* RbKHgTe (F-43m): DD-RSH-CAM calculated lowest direct bandgap 2.691 eV
* cubic magnesium peroxide, ε_biax = -1% in the (001) plane: MS-PBEl calculated lowest direct bandgap 4.607 eV [observed: MgO2 (Pa-3): optical gap 4.41 eV (nanostructure, UV-Vis absorption)]